DFT results

When Li2AuGe in F-43m (+0.8% uniaxial strain along [001]) is calculated with GGA-PBEsol, the DOS within ~0.2 eV of E$_{F}$ is 0.256 states/eV per atom, the Fermi-surface average of v$_{F}$ is 9.716 10⁵ m/s, the strain energy per atom is 0.086 meV atom⁻¹ and the uniaxial tensile stress (negative in compression) is 0.285 GPa. We ran GGA-PBEsol on NbOS in Cmmm and found that its DOS within ~0.2 eV of E$_{F}$ is 0.510 states/eV per atom. When 2H-Au (biaxially strained by +0.8% in the (11$\bar{2}$0) plane) is calculated with PBE+D3 (remark: doubtful), the DOS within ~0.2 eV of E$_{F}$ is 0.307 states/eV per atom and the strain energy per atom is -0.657 meV atom⁻¹. When cubic Y$_{4}$PSe$_{3}$ in Pm$\bar{3}$m (same cell size and shape as Y$_{4}$PS$_{3}$) is calculated with GGA-PBEsol (remark: doubtful), the DOS within ~0.2 eV of E$_{F}$ is 0.338 states/eV per atom. We ran LDA on trigonal TiSe$_{2}$ in P$\bar{3}$m1 (same cell size and shape as SnSe$_{2}$) (remark: doubtful) and found that its DOS within ~0.2 eV of E$_{F}$ is 0.368 states/eV per atom. We ran GGA-PBEsol on SmOs3Pb2 in P6/mmm (at 3 GPa) and found that its DOS within ~0.2 eV of E$_{F}$ is 2.852 states/eV per atom, its spin polarization near the Fermi level is 59.98 % and its largest local spin magnetic moment μ$_{spin}$ is 5.417 Bohr magnetons. We ran GGA-PBEsol on trigonal SnCdCu$_{2}$O$_{4}$ in P$\bar{3}$m1 (biaxially strained by +3.6% in the (0001) plane) (remark: doubtful) and found that its DOS within ~0.2 eV of E$_{F}$ is 0.449 states/eV per atom and its strain energy per atom is 12.73 meV atom⁻¹. When hexagonal PtScMgSi in P6$_{3}$mc (-4.5% axial strain along [1$\bar{1}$00] at fixed cross-section) is calculated with revPBE, the DOS within ~0.2 eV of E$_{F}$ is 0.417 states/eV per atom. We ran GGA-PBEsol on Ni3Sn2Sb2 in C2/m (-2% biaxial strain in the (100) plane) and found that its DOS within ~0.2 eV of E$_{F}$ is 0.423 states/eV per atom, its strain energy per atom is 8.115 meV atom⁻¹ and its mean biaxial stress (tension positive) is -3.625 GPa. When rhombohedral Sc$_{4}$C$_{2}$Ge in R3m is calculated with rev-vdW-DF2, the DOS within ~0.2 eV of E$_{F}$ is 0.511 states/eV per atom. When monoclinic SiSn in Cm ((001) in-plane biaxial strain of +1.5%, no out-of-plane cell relaxation) is calculated with r²SCAN, the DOS within ~0.2 eV of E$_{F}$ is 0.029 states/eV per atom, the strain energy per atom is 5.512 meV atom⁻¹ and the mean biaxial stress (tension positive) is 2.119 GPa. When 1T-TaS2 in P-3m1 (at 4 GPa) is calculated with PBE+D3(BJ), the DOS within ~0.2 eV of E$_{F}$ is 0.431 states/eV per atom, the Fermi-surface average of v$_{F}$ is 6.031 10⁵ m/s, the unscreened plasma energy averaged over polarisation directions is 5.127 eV, the Drude plasma frequency for light polarized in the basal plane is 5.845 eV, the c-axis Drude plasma frequency is 3.246 eV and the ⟨ρλ⟩ (orientational average) is 12.14 10⁻¹⁶ Ω m². Experiment gives TaS2 (P63/mmc) a plasma energy of 2.98 eV (roughly, in the basal plane, from the integrated optical conductivity, on a single crystal). Experiment gives TaS2 (P63/mmc) at ambient pressure a plasma energy of 2.98 eV (single crystal, in the basal plane, in-plane reflectivity).